Computed values

Ni4GeSi3 (Pm) by optB88-vdW (remark: doubtful: it includes the strain energy of another functional's geometry) -> formation energy from the elements -0.38 eV/atom
platinum nickel silicide (PtNiSi2) (Pmn2_1) by DFT-r2SCAN -> formation energy from the elements -0.57 eV/atom
Al4SbPAs2 (Pm) by DFT-r2SCAN -> formation energy from the elements -0.51 eV/atom
NiLiSSe (P3m1) by PET-OMat-S (machine-learned potential) -> formation energy from the elements -0.61 eV/atom
Mo6C5 (C2/m) by PET-OMAD-S (machine-learned potential) -> formation energy from the elements -0.06 eV/atom
wurtzite MgTe (P6_3mc) by DFT-r2SCAN (remark: doubtful: it includes the strain energy of another functional's geometry) -> formation energy from the elements -1.06 eV/atom [measured: formation enthalpy -208 kJ/mol (powder, tabulated experimental enthalpy)]
NbV3O8 (Pmm2) by DFT-PBEsol -> formation energy from the elements -2.45 eV/atom
HfSSe (P21/m) by DFT-r2SCAN (remark: doubtful: it includes the strain energy of another functional's geometry) -> formation energy from the elements -1.68 eV/atom